First-principles data

r2SCAN gives ordered LaSe1.5S0.5 (Imm2, no. 44) (remark: doubtful) a mean electron effective mass of 0.70 m_e.
HSE06 predicts that tetragonal AgInS2 (+2% uniaxial deformation along [100]) has a volume of 24.9 Å³/atom. When unstrained AgInS2 (I-42d) is measured, the volume is 24.16 Å³/atom (diffraction).